HfTa2C3 in Immm, (001) surface, 14.4 Å film; DFT-PBE; E_vac − EF 4.19 eV
cadmium zinc telluride Cd4ZnTe5 in Imm2, #44, (100) slab, thickness t = 6.9 Å; DFT-PBEsol; E_vac − E_CBM 3.61 eV
TlGaSeTe in R3m, #160, two-dimensional structure, 1L; PBE+D3(BJ); cleaving energy 0.38 J/m^2
α-cristobalite SiO2 (100) in P4_12_12, #92, thickness t = 10.1 Å; revTPSS; E_vac − E_CBM 4.51 eV; vs expt.: SiO2 (amorphous): electron affinity = 0.9 eV (300 K, approximate)
β-Ga2O3 (100), thickness t = 11.9 Å; HSE06@PBE; E_vac − E_CBM 4.42 eV; vs expt.: electron affinity = 4 eV (single crystal, (100) face, photoemission spectroscopy)
scandium tantalum gallium arsenide Sc2Ta2GaAs in F222, #22, (110) slab, thickness t = 9.1 Å; DFT-r2SCAN; specific surface energy 1.84 J/m^2
wurtzite GaSb in P63mc, (10-10) surface, 7.5 Å film; DFT (LDA); ionization potential (IP) 4.68 eV; vs expt.: GaSb (F-43m): ionisation energy = 4.8 eV (photoemission threshold)
Mg2SnSiO6 in R3, #146, B(Si), site fraction 1/4; revTPSS; calculated largest spacing between adjacent energy levels near the Fermi level 3.218 eV; calculated highest occupied to lowest unoccupied eigenvalue gap 0.000 eV